Computed values

| crystal | space group | system | functional | remark | result | measured |
|---|---|---|---|---|---|---|
| ordered In0.25Ga0.25Al0.5Sb | Cm | (010) face, 8.8 Å slab | MACE-MPA-0 (machine-learned potential) | - | specific surface energy 0.45 J m-2 | - |
| C54 TiSi2 | - | (001) face, 6.4 Å slab | LDA | - | electronic DOS in a window of about ±0.2 eV centered on the Fermi energy 0.880 states/eV per atom | - |
| HfSnS4 | Imma | - | PBEsol | doubtful: the gap is so narrow that the bands may be inverted | electron band mass 0.16 m0 | - |
| clausthalite (PbSe) | - | Cl incorporated on the Se sublattice (ClSe), 1/16 substitution | PBE | - | lattice parameter a 6.225 angstrom; ⟨d_NN⟩ (dopant site, 6-fold coordination) 3.207 angstrom; change in cell volume per atom 0.347 % | - |
| MnTiSe3 | R3m | - | LDA | not the ground state | net magnetic moment μ 0.92 μB/atom | - |
| ScGaAl2O6 | R3 | neutral Sc vacancy, 40-atom cell, from the pure elements | PBEsol | doubtful: it includes the strain energy of another functional's geometry | energy of formation 13.06 eV | - |
| YGaPb | P-62m | (10-10) face, 19.9 Å slab | PBEsol | - | mean nearest-neighbour distance 2.846 angstrom; separation of the film's two opposite outermost atomic planes 17.84 angstrom; minimum atomic pair distance r_min 2.769 angstrom | - |
| Ru2Si | Pnma | (001) face, 3.7 Å slab | MACE-MPA-0 (machine-learned potential) | - | specific surface energy 2.44 J m-2 | - |
| Li5In4 | - | (0001) film, about 9 Å thick ({111} on the underlying cubic axes) | PBEsol | - | electronic DOS in a window of about ±0.2 eV centered on the Fermi energy 0.274 states/eV per atom | - |
| LaMn2Ge2 | I4/mmm | (101) face, 11.3 Å slab | LDA | - | net magnetic moment μ 0.90 μB/atom | - |
| Ta2W2CN3 | P3m1 | (11-20) face, 7.3 Å slab | PET-OMat-S (machine-learned potential) | - | specific surface energy 2.52 J m-2 | - |
| I-Cu2WS4 | - | two-dimensional structure, 2-layer stack | HSE03 | - | computed band-gap energy 2.27 eV | Cu2WS4 (I-42m): optical gap = 2.1 eV (roughly, at an unstated temperature, by diffuse reflectance, on a powder) |
| CdGeI4 | Pm | - | HSE06@PBE | - | computed band-gap energy 2.58 eV | - |
| Fe4CoPt5 | P4/mmm | (110) face, 5.7 Å slab | PBEsol | - | net magnetic moment μ 1.62 μB/atom | - |
| CdSiAs2 | - | (11-20) thin film, ~8 Å thick, indexed on the ordered crystal's axes, outermost As replaced by P | PW91 | - | conduction band minimum below the vacuum level 4.55 eV | - |
| ScIn3 | - | (111) film, about 13 Å thick, with Al for the outermost In | PBEsol | - | electron work function 4.21 eV | - |